CaCu5-type Co5Y, +1.5% biaxial strain in the (0001) plane / GGA-PBEsol / lattice constant a 4.911 Å / lattice constant c 3.849 Å / density 7.924 g/cm³ / mean distance to the nearest neighbour 2.464 Å / shortest distance from Y to its first shell of neighbours 2.835 Å / longest distance from Y to its first shell of neighbours 3.120 Å [experiment: unstrained Co5Y (hexagonal, P6/mmm): density = 7.59 g/cm³; unstrained Co5Y (P6/mmm): a = 4.94, c = 3.98 Å]